Simulation summary

SevenNet-0 (machine-learned potential) run on ordered Sn₁.₅Ge₁.₅N₄ [R3̄m], (0001) in-plane biaxial strain of +1.5% finished: mean atomic volume = 12.2 Å^3/atom
BLYP run on ordered FeS₀.₅Te₀.₅, nanosheet, uniaxially strained in-plane by +4.8%, normal to a shortest lattice vector finished: DOS within ~0.2 eV of EF = 0.642 states/eV per atom
LDA+U run on Li2TaSbO6 [R-3] finished: electron band mass = 0.63 m_e
LDA run on ordered Hf₀.₅Zr₀.₅C [P4/mmm], under uniaxial strain of -4.5% in the [100] direction finished: lowest optical-branch frequency at the BZ center (negative for an imaginary mode) = 186.3 cm⁻¹
MACE-MPA-0 (machine-learned potential) run on aluminium orthophosphate (AlPO₄) [I4̄], (001) in-plane biaxial strain of -1.5% finished: mean atomic volume = 16.0 Å^3/atom [measured: unstrained AlPO4 (I-4): volume = 12.94 Å³/atom (diffraction)]
r2SCAN run on Sn₂Pb₂Cu [Ccc2], cell parameters taken from AuPb₂Sn₂ finished: DOS within ~0.2 eV of EF = 0.525 states/eV per atom
PBEsol run on rock-salt erbium monophosphide (remark: without LO-TO splitting) finished: highest-frequency Γ mode without LO–TO splitting = 242 cm⁻¹
GFN1-xTB (tight binding) run on B₂NP [P4̄m2] finished: mean atomic volume = 8.9 Å^3/atom